Computed values

orthorhombic ScB2C2 [Pbam]
functional: r²SCAN
bulk modulus: 200 GPa

monoclinic Y3Pt3Ga8 [C2/m]
functional: r²SCAN
formation energy: -0.86 eV per atom

9R-BaMnO3
functional: r²SCAN+rVV10
density: 6.28 g/cm³
cohesive energy: 5.55 eV/atom
lab value: BaMnO3 (β, hexagonal, P63/mmc): density = 6.07 g/cm³ (pycnometry)

tetragonal Rb2MnCl4 [I4/mmm]
functional: r²SCAN
formation energy: -2.02 eV per atom

hexagonal LiBaBi [P-6m2]
functional: r²SCAN
density: 5.78 g/cm³
energy above competing phases: 55 meV/atom
cohesive energy: 2.94 eV/atom

orthorhombic Lu2S3 [Pnma]
functional: GGA-PBE
calculated band gap: 1.94 eV
lab value: Lu2S3 (R-3c): band gap = 3.44 eV (295 K, optical absorption edge)

orthorhombic LiMn2O3 [Cmc21]
functional: r²SCAN
largest atomic moment: 3.44 μB
magnetisation: 0.00 T
lead of parallel spins over the best other order: -91.2 meV per magnetic atom

orthorhombic BaCaCdP2 [Cmc21]
functional: HSE
calculated least direct gap: 1.74 eV